{"formula": "PtCuAl2", "sg": "P4mm, no. 99", "xc": "PBEsol", "V/N [Å³/atom]": 14.2}
{"formula": "WS2", "sg": "P6_3/mmc, no. 194", "case": "uniaxial [11-20] strain of +2%", "xc": "GW (G₀W₀@PBE)", "theoretical band gap [eV]": 1.33, "experimental value": "unstrained WS2 (2H, P63/mmc): band gap = 1.3 eV (indirect)"}
{"formula": "SnSi5C6", "sg": "P3m1, no. 156", "case": "(0001)-plane biaxial strain: +1.5%", "xc": "PBE+D3", "theoretical band gap [eV]": 0.94}
{"formula": "Ga6BAs3Sb4", "sg": "R3m", "xc": "PBE+D3(BJ)", "ΔHf [eV/atom]": -0.05}
{"formula": "CdZnSSe", "sg": "Pmm2, no. 25", "xc": "PBE", "lowest Γ-point phonon frequency excluding acoustic modes (imaginary reported as negative) [cm-1]": 60.22}
{"formula": "Sr2TiSnO6", "sg": "I4/m", "case": "-1.6% uniaxial strain along [100]", "xc": "MACE-MPA-0 (machine-learned potential)", "V/N [Å³/atom]": 12.8}
{"formula": "W2AuAl5", "sg": "P4/mmm, no. 123", "case": "pressure: 15 GPa", "xc": "LDA", "mean density of states in a window of roughly ±0.2 eV centred on EF [states/eV per atom]": 0.203}
{"formula": "Mg4Se3S", "sg": "Pm-3m, no. 221", "case": "sheared by +3.6% between the [001] and [110] axes", "xc": "LDA (VWN)", "theoretical direct gap Eg,dir [eV]": 1.563}
{"formula": "β-Ge3N4", "sg": "P63/m", "case": "+1.5% biaxial strain in the (0001) plane, other dimensions held", "xc": "HSE06@PBE", "theoretical direct gap Eg,dir [eV]": 3.189}
{"formula": "LaY3O6", "sg": "R3, no. 146", "xc": "HSE06@PBE", "theoretical band gap [eV]": 5.92}
{"formula": "Na2H2OSe", "sg": "Pm, no. 6", "xc": "PBE+D3(BJ)", "electron band mass [m0]": 0.35}
{"formula": "NbW2ReS8", "sg": "Pmm2", "xc": "rev-vdW-DF2", "largest Re–ligand distance in the first coordination shell [Å]": 2.404}
{"formula": "SbAlPAs", "sg": "Pmm2, no. 25", "xc": "PW91", "ΔHf [eV/atom]": -0.06}
{"formula": "Co4SiGe", "sg": "P-6m2", "xc": "MACE-MPA-0 (machine-learned potential)", "V/N [Å³/atom]": 11.3}
{"formula": "wurtzite GaN", "sg": "P63mc", "case": "+1.5% uniaxial strain along [11-20], other dimensions held", "xc": "vdW-DF-cx", "lowest Γ-point phonon frequency excluding acoustic modes (imaginary reported as negative) [cm-1]": 135.5}
{"formula": "θ-TaN", "sg": "P-6m2, no. 187", "case": "(0001)-plane biaxial strain: -4.5%", "xc": "PBEsol", "mean density of states in a window of roughly ±0.2 eV centred on EF [states/eV per atom]": 0.029, "E(ε) − E(0) [meV per atom]": 124.3, "direction-averaged in-plane stress σip (positive for tension) [GPa]": -44.53}
{"formula": "Hf3ZrC2N2", "sg": "Pm, no. 6", "case": "uniaxial [001] strain of -0.5%", "xc": "PBEsol", "lattice constant a [Å]": 5.597, "b lattice parameter [Å]": 3.234, "lattice parameter c [Å]": 5.567, "ρ [g cm⁻³]": 11.86, "mean nearest-neighbour distance [Å]": 2.267, "shortest center-to-vertex distance in the N coordination polyhedron [Å]": 2.262}
{"formula": "PtNiSi2", "sg": "Pmn21", "case": "-0.75% uniaxial strain along [010]", "xc": "PBEsol", "lattice constant a [Å]": 3.511, "b lattice parameter [Å]": 5.300, "lattice parameter c [Å]": 5.763, "ρ [g cm⁻³]": 9.597, "mean nearest-neighbour distance [Å]": 2.344, "shortest center-to-vertex distance in the Ni coordination polyhedron [Å]": 2.350}
{"formula": "Ti3SiO8", "sg": "C2/m, no. 12", "xc": "mBJ", "electron band mass [m0]": 1.10}
{"formula": "SnSi3Ge4", "sg": "Amm2, no. 38", "case": "(001)-plane biaxial strain: -1%", "xc": "GFN1-xTB (tight binding)", "remark": "without LO-TO splitting", "highest Γ-point phonon frequency [cm-1]": 344}
{"formula": "Hg2Zn2SeTe3", "sg": "Pm, no. 6", "xc": "Stillinger-Weber (force field)", "bulk modulus B0 [GPa]": 51}
{"formula": "Mn3AlC", "sg": "Pm-3m", "case": "spins alternating (111) planes", "xc": "PBE", "V/N [Å³/atom]": 11.2}
{"formula": "rock-salt PbTe", "sg": "Fm-3m", "xc": "PBEsol0", "theoretical band gap [eV]": 1.50, "experimental value": "band gap = 0.32 eV (rock salt, 300 K)"}
{"formula": "K3OCl", "sg": "Pm-3m", "xc": "PBEsol+D3(BJ)", "V/N [Å³/atom]": 25.1}
{"formula": "LiOH", "sg": "P4/nmm, no. 129", "case": "(001)-plane biaxial strain: -1%", "xc": "LDA", "theoretical band gap [eV]": 4.28}
{"formula": "Ti4CN3", "sg": "Pmmm", "case": "at 3 GPa", "xc": "GFN1-xTB (tight binding)", "V/N [Å³/atom]": 9.3}
{"formula": "TiSiC2", "sg": "P3m1, no. 156", "xc": "MACE-MPA-0 (machine-learned potential)", "c44 [GPa]": 59.35}
{"formula": "Tl12NFBr8", "sg": "P4/m, no. 83", "case": "sheared by +1.5% between the [001] and [100] axes", "xc": "SevenNet-l3i5 (machine-learned potential)", "E(ε) − E(0) [meV per atom]": 0.135, "shear stress component [GPa]": 0.084}
{"formula": "Ag3Cu3Sn2", "sg": "Amm2, no. 38", "xc": "SevenNet-0 (machine-learned potential)", "V/N [Å³/atom]": 17.0}
{"formula": "Y2InGaS6", "sg": "P-6m2, no. 187", "case": "pressure: 4.5 GPa", "xc": "PBEsol", "V/N [Å³/atom]": 22.1}
{"formula": "GaBN2", "sg": "P-6m2, no. 187", "xc": "r2SCAN+rVV10", "V/N [Å³/atom]": 11.9}
{"formula": "cubic CaSnO3", "xc": "PBEsol", "V/N [Å³/atom]": 13.1, "experimental value": "volume = 10.97 Å³/atom (diffraction)"}